Simulation summary

gaspéite (NiCO3); B3LYP; calculated band gap 5.14 eV
NaCu(CN)2 [P63/mmc]; DFT-HSE06; calculated band gap 3.51 eV
TaNS [P6_3mc]; DFT-HSE06; calculated band gap 1.59 eV
LaCl3 [Pnma]; DFT-HSE06; calculated band gap 5.55 eV [measured: LaCl3 (P63/m): band gap = 7.0 eV]
Li3YO3 [Pm-3m]; evGW0; calculated band gap 4.47 eV
Cs2PoO3 [P-3]; DFT-HSE06; calculated band gap 4.49 eV
ScSn2NbO6 [R3m]; DFT-PBEsol; calculated band gap 2.31 eV
Cs2HgF4 [I4/mmm]; DFT-HSE06; calculated band gap 3.85 eV
LaOF [F-43m]; DFT-HSE06; calculated band gap 6.72 eV
CsTl4F5 [R-3m]; DFT-HSE06; calculated band gap 3.47 eV
GaZrS3 [P3m1]; DFT-HSE06; calculated band gap 1.18 eV
V2O5 [C2/m]; DD-r2SCANH; calculated band gap 4.10 eV [measured: V2O5 (orthorhombic layered (Pmmn)): optical gap = 2.3 eV (single crystal, 300 K, transmission EELS)]
NaMgAs [F-43m]; DFT-HSE06; calculated band gap 1.73 eV
HfO(OH)Cl [P21/m]; DFT-HSE06; calculated band gap 5.65 eV
Ga2Se2S [Imm2]; DFT-HSE06; calculated band gap 2.45 eV
Sc4NiAs [P21/m]; DFT-r2SCAN; calculated band gap 0.00 eV
SrHfO3 [P4mm]; PBE0; calculated band gap 6.12 eV [measured: SrHfO3 (cubic perovskite, Pm-3m): band gap = 6.1 eV]
W3Cr [Pm-3n]; DFT-PBE; calculated band gap 0.00 eV
AgCuI2 [P-42m]; DFT-HSE06; calculated band gap 2.59 eV
BiGeTe3 [P-31m]; r2SCAN+rVV10; calculated band gap 0.49 eV
AcSn2Br7 [P2_1/m]; DFT-HSE06; calculated band gap 2.94 eV
Tc3Ni [P6_3/mmc]; DFT-r2SCAN; calculated band gap 0.00 eV
Bi2HgF8 [C2/m]; DFT-HSE06; calculated band gap 4.74 eV
Sr3Al2As3P [C2]; DFT-HSE06; calculated band gap 1.85 eV